Calculated properties

Formula & Symmetry & Method & Result & measured \\
\hline
GaB4O6N & P6_3mc & r²SCAN & net magnetization 0.00 Bohr magnetons per atom & - \\
KAuSe2 & P4/mbm & r2SCAN+rVV10 & net magnetization 0.00 Bohr magnetons per atom & - \\
MnPdAc2O6 & R-3 & r2SCAN+U & crystal density 9.04 g/cc & - \\
Na6O2Te & Fm-3m & PBE & formation energy -1.06 eV/atom & - \\
FeAsO4 & P3121 & PBE & formation energy -1.21 eV/atom & FeAsO4 (P21/c): formation enthalpy = -899 kJ/mol (298.15 K, calorimetry) \\
Ba2CuAlS4 & Fddd & PBE & theoretical direct band gap 2.25 eV & - \\
MnPdSb & P4/nmm & r²SCAN & maximum local moment m_max 4.19 μB; saturation magnetization 0.85 T; Fermi-level spin polarization magnitude 30 %; magnetic energy difference ΔE = E_other − EFM (lowest-energy other order) 51.3 meV per magnetic atom & MnPdSb (C1b, F-43m): saturation moment per atom = 1.32 μB; MnPdSb (F-43m): ordered moment = 3.95 μB (for Mn, XMCD sum rules) \\
La6Ru3I2 & C2/m & r²SCAN & V/N 34.8 Å^3/atom & - \\